DFT results

ordered Mg₀.₃₇₅Cd₀.₅Zn₀.₁₂₅O [Pmm2] by DFT-r2SCAN -> a-axis lattice constant 3.172 Å, cell length b 6.373 Å, unit-cell parameter c 8.969 Å
ordered NaNbSe₁.₅S₀.₅ [P3m1] by DFT-r2SCAN -> a-axis lattice constant 3.526 Å, unit-cell parameter c 14.68 Å, ρ 5.259 g cm⁻³, mean nearest-neighbor separation 2.660 Å, separation of the closest pair of atoms 2.537 Å
barium vanadium oxide (Ba₅V₅O₁₄) [P-3m1], N on the O site (N_O) (2-fold site), 1 in 14 by DFT-r2SCAN -> a-axis lattice constant 5.772 Å, unit-cell parameter c 12.03 Å, mean nearest-neighbor distance dNN of the dopant site 1.642 Å, ΔV/V (per-atom volumes) -0.048 %
Hf2Zr3Sb3 [P63/mcm], Ti substituting for Hf, 1 in 8 by DFT-r2SCAN -> a-axis lattice constant 8.435 Å, unit-cell parameter c 5.716 Å, average distance from the dopant site to its 8 nearest neighbors 2.909 Å, ΔV/V (per-atom volumes) -0.845 %
AlIr₂Mn₂Ti₂Ge [P-4m2] by DFT-r2SCAN -> a-axis lattice constant 4.227 Å, unit-cell parameter c 5.978 Å
lanthanum aluminum oxide (LaAl₃O₆) [C2/c], Hf on the La site (Hf_La), 1 in 4 by DFT-HSE06 -> a-axis lattice constant 10.63 Å, cell length b 8.927 Å, unit-cell parameter c 6.125 Å, average distance from the dopant site to its 8 nearest neighbors 2.435 Å, ΔV/V (per-atom volumes) -2.063 %
AlAgSiS₄ [I-4], Zn on the Al site (Zn_Al), 1 in 5 by DFT-r2SCAN -> a-axis lattice constant 5.745 Å, unit-cell parameter c 9.355 Å, average distance from the dopant site to its 4 nearest neighbors 2.323 Å, ΔV/V (per-atom volumes) 0.086 %
ordered CdS₀.₅Se₀.₁₂₅Te₀.₃₇₅ [Cm] by DFT-r2SCAN -> a-axis lattice constant 16.13 Å, cell length b 4.362 Å, unit-cell parameter c 15.07 Å, angle between the a and c axes of the conventional cell 117.8 degrees
CoAg₂Al₂ intermetallic [R3m], Pt on the Co site (Pt_Co), 1 in 7 by DFT-r2SCAN -> a-axis lattice constant 2.838 Å, unit-cell parameter c 32.92 Å, average distance from the dopant site to its 12 nearest neighbors 2.787 Å, ΔV/V (per-atom volumes) 1.060 %
CsRb3K2As2 [P3m1], Sr substituting for Cs, 1 in 4 by DFT-r2SCAN -> a-axis lattice constant 5.919 Å, unit-cell parameter c 10.94 Å, average distance from the dopant site to its 11 nearest neighbors 3.726 Å, ΔV/V (per-atom volumes) -0.614 %
barium cobalt tantalum oxide (Ba₂CoTaO₆) [Fm-3m], Sn on the Ta site (Sn_Ta), 1 in 4 by DFT-PBEsol -> a-axis lattice constant 7.909 Å, average distance from the dopant site to its 6 nearest neighbors 2.052 Å, ΔV/V (per-atom volumes) 0.605 %
AuInBi intermetallic [C2/m], Sn on the Bi site (Sn_Bi), 1 in 8 by DFT-r2SCAN -> a-axis lattice constant 7.914 Å, cell length b 4.570 Å, unit-cell parameter c 9.122 Å, average distance from the dopant site to its 3 nearest neighbors 2.874 Å, ΔV/V (per-atom volumes) -0.556 %
Pt₇In intermetallic [Fm-3m], Hg on the In site (Hg_In), 1 in 4 by DFT-r2SCAN -> a-axis lattice constant 7.954 Å, average distance from the dopant site to its 12 nearest neighbors 2.829 Å, ΔV/V (per-atom volumes) 0.066 %
rubidium copper telluride (RbCuTe₃) [C2/c], Cd on the Cu site (Cd_Cu), 1 in 6 by DFT-r2SCAN -> a-axis lattice constant 7.960 Å, cell length b 10.78 Å, unit-cell parameter c 8.035 Å, average distance from the dopant site to its 5 nearest neighbors 2.915 Å, ΔV/V (per-atom volumes) 2.969 %
SrRu2O6 [P-31m] by DFT-r2SCAN -> a-axis lattice constant 5.258 Å, unit-cell parameter c 5.107 Å, ρ 5.239 g cm⁻³, mean nearest-neighbor separation 1.996 Å, separation of the closest pair of atoms 1.929 Å [measured: a = 5.201, c = 5.23 Å (293 K, X-ray powder diffraction)]
Ru₂LaSi₂N [I4/mmm] by DFT-r2SCAN -> a-axis lattice constant 4.105 Å, unit-cell parameter c 11.42 Å
silver indium selenide [R-3m], Ga on the In site (Ga_In), 1 in 7 by DFT-r2SCAN -> a-axis lattice constant 3.940 Å, unit-cell parameter c 19.87 Å, average distance from the dopant site to its 6 nearest neighbors 2.658 Å, ΔV/V (per-atom volumes) -1.382 %
ruthenium silicide (Ru₅Si) [P2/m] by DFT-r2SCAN -> a-axis lattice constant 3.750 Å, cell length b 3.748 Å, ρ 10.96 g cm⁻³, mean nearest-neighbor separation 2.611 Å, mean separation ⟨d⟩ between silicon and its 12 closest neighbors 2.692 Å
vanadium tungsten boride (VW₂B₂) [P4/mbm] by DFT-r2SCAN -> a-axis lattice constant 5.873 Å, unit-cell parameter c 3.135 Å
Ni₂CaSiAs [I4mm] by DFT-r2SCAN -> a-axis lattice constant 3.992 Å, unit-cell parameter c 9.777 Å
platinum tin antimonide (Pt₉Sn₂Sb) [P4/mmm], Fe on the Pt site (Fe_Pt) (site 2 of 4), 1 in 18 by DFT-PBEsol -> a-axis lattice constant 4.009 Å, unit-cell parameter c 11.99 Å, average distance from the dopant site to its 12 nearest neighbors 2.792 Å, ΔV/V (per-atom volumes) -0.762 %
monoclinic CaGe₂O₅, As on the Ge site (As_Ge) (6-fold site), 1 in 8 by DFT-r2SCAN -> a-axis lattice constant 6.565 Å, cell length b 8.847 Å, unit-cell parameter c 6.929 Å, average distance from the dopant site to its 6 nearest neighbors 1.962 Å, ΔV/V (per-atom volumes) 1.284 %
chalcopyrite CdSiAs2 [I-42d], Ga substituting for Cd, 25% Ga by DFT-r2SCAN -> a-axis lattice constant 5.914 Å, unit-cell parameter c 10.83 Å, average distance from the dopant site to its 4 nearest neighbors 2.530 Å, ΔV/V (per-atom volumes) -1.177 %
BaCeN2 [P63/mmc] by DFT-PBEsol -> a-axis lattice constant 3.642 Å, unit-cell parameter c 12.48 Å [measured: a = 3.651, c = 12.66 Å (X-ray and neutron powder diffraction)]